Computed values

With PBE, we obtain for TaSiGeC (R3m) a formation energy from the elements of 0.30 eV/atom. Calculations on YNbO4 (P21/c) with MACE-MPA-0 (machine-learned potential) yield a formation energy from the elements of -3.17 eV/atom. Calculations on Sr2SnRuO6 (I4/m) with PBEsol yield a formation energy from the elements of -2.07 eV/atom. Calculations on AuAg₂Sn (Ama2) with TPSS (remark: doubtful: it includes the strain energy of another functional's geometry) yield a formation energy from the elements of -0.07 eV/atom. Calculations on MgCdHgS₃ (P3m1) with PBEsol yield a formation energy from the elements of -0.74 eV/atom. Calculations on Pt₄GeSi₃ (Pm) with r2SCAN+rVV10 (remark: doubtful: it includes the strain energy of another functional's geometry) yield a formation energy from the elements of -0.63 eV/atom. Calculations on MoSn₃S₈ (R3̄m) with r2SCAN (remark: doubtful: it includes the strain energy of another functional's geometry) yield a formation energy from the elements of -0.47 eV/atom. Calculations on RhCuAl2 (Fm-3m) with SCAN (remark: doubtful: it includes the strain energy of another functional's geometry) yield a formation energy from the elements of -0.79 eV/atom. With PET-OMAD-S (machine-learned potential), we obtain for HfSiC2 (Pm) a formation energy from the elements of -0.15 eV/atom. With PBEsol, we obtain for TaW₃ (Ama2) a formation energy from the elements of 0.05 eV/atom. Calculations on PbZnSnS₄ (R3m) with MACE-MPA-0 (machine-learned potential) (remark: doubtful: it includes the strain energy of another functional's geometry) yield a formation energy from the elements of -0.39 eV/atom. With PBE+D3(BJ), we obtain for P₅Cl₂ (R3̄m) a formation energy from the elements of 0.08 eV/atom. With PBE, we obtain for Nb₂O₅ (I4/mmm) a formation energy from the elements of -2.59 eV/atom. Experiment gives Nb2O5 (monoclinic) a formation enthalpy of -1897 kJ/mol (298 K). Calculations on CdZn₄S₅ (I4̄m2) with PBE+D3 (remark: doubtful: it includes the strain energy of another functional's geometry) yield a formation energy from the elements of -0.86 eV/atom. Calculations on V10Ge3Si3 (P-62m) with SevenNet-0 (machine-learned potential) yield a formation energy from the elements of -0.43 eV/atom. Calculations on HfWB₂ (Amm2) with PBE (remark: doubtful: it includes the strain energy of another functional's geometry) yield a formation energy from the elements of -0.68 eV/atom. With PBEsol, we obtain for NbTa₃O₈ (C2/m) a formation energy from the elements of -2.68 eV/atom. With r2SCAN, we obtain for Bi5SbSe4Te5 (P3m1) (remark: doubtful: it includes the strain energy of another functional's geometry) a formation energy from the elements of -0.30 eV/atom. With LDA, we obtain for Fe₂PtNi (Pmmm) a formation energy from the elements of -0.07 eV/atom. Calculations on W₃TiS₂Se₆ (Pm) with PBE (remark: doubtful: it includes the strain energy of another functional's geometry) yield a formation energy from the elements of -0.65 eV/atom. Calculations on PtOS (P3m1) with rev-vdW-DF2 yield a formation energy from the elements of -0.50 eV/atom. With PBEsol, we obtain for PbSnGe2 (P3m1) (remark: doubtful: it includes the strain energy of another functional's geometry) a formation energy from the elements of 0.17 eV/atom. Calculations on BaPbZrHfO6 (I-4) with r2SCAN (remark: doubtful: it includes the strain energy of another functional's geometry) yield a formation energy from the elements of -3.23 eV/atom. Calculations on TaNb₅N₆ (C2/m) with LDA yield a formation energy from the elements of -1.43 eV/atom. With PET-OMat-S (machine-learned potential), we obtain for W₃VS₂Se₆ (Pm) (remark: doubtful: it includes the strain energy of another functional's geometry) a formation energy from the elements of -0.62 eV/atom. Calculations on ScPd (Pm-3m) with MACE-MPA-0 (machine-learned potential) yield a formation energy from the elements of -0.90 eV/atom. Measurements on it find a formation enthalpy of -178 kJ/mol, or -0.925 eV per atom (give or take 0.023, by direct synthesis calorimetry). Calculations on Ba₃RuTi₂O₉ (P4/mmm) with LDA (remark: doubtful: it includes the strain energy of another functional's geometry) yield a formation energy from the elements of -3.05 eV/atom. With PBE+D3(BJ), we obtain for MgCd₂HgSe₄ (Cm) (remark: doubtful: it includes the strain energy of another functional's geometry) a formation energy from the elements of -0.62 eV/atom. Calculations on PbHgTe₂ (R3̄m) with PBEsol yield a formation energy from the elements of -0.18 eV/atom. With LDA, we obtain for Ge₂BiSb₃Te₈ (R3m) a formation energy from the elements of -0.13 eV/atom. Calculations on K₂NaFe₂F₇ (Ccce) with PBE+U yield a formation energy from the elements of -2.80 eV/atom. With LDA, we obtain for BeCd₂HgSe₄ (Pmm2) (remark: doubtful: it includes the strain energy of another functional's geometry) a formation energy from the elements of -0.48 eV/atom.